Computed values

Task: estimate the optB88-vdW result for TiCrP in P-62m.
Answer: atomic volume 13 Å3/atom
Experiment gives it a volume of 12.96 Å³/atom (diffraction).

Q: What does PET-OMAD-S (machine-learned potential) give for Al₂C in P6₃/mmc?
A: The atomic volume is 13 Å3/atom.

Task: estimate the BEEF-vdW result for Mg2PbSnTe4 in P2/m.
Answer: atomic volume 31 Å3/atom

Task: estimate the PBEsol result for Nb4Ru5Zn in P4/mmm.
Answer: atomic volume 15 Å3/atom

Q: What does r²SCAN give for ordered Mg₀.₅Zn₀.₅Se in Pmc2₁?
A: The atomic volume is 25 Å3/atom.

Task: estimate the r²SCAN result for BaSr3Ir4 in Pm.
Answer: atomic volume 29 Å3/atom

Task: estimate the r²SCAN+SOC result for Cu₄Al₃ in R3.
Answer: atomic volume 13 Å3/atom

Q: What does EAM (force field) give for Co₃PdNi₂ in P4/mmm?
A: The atomic volume is 12 Å3/atom.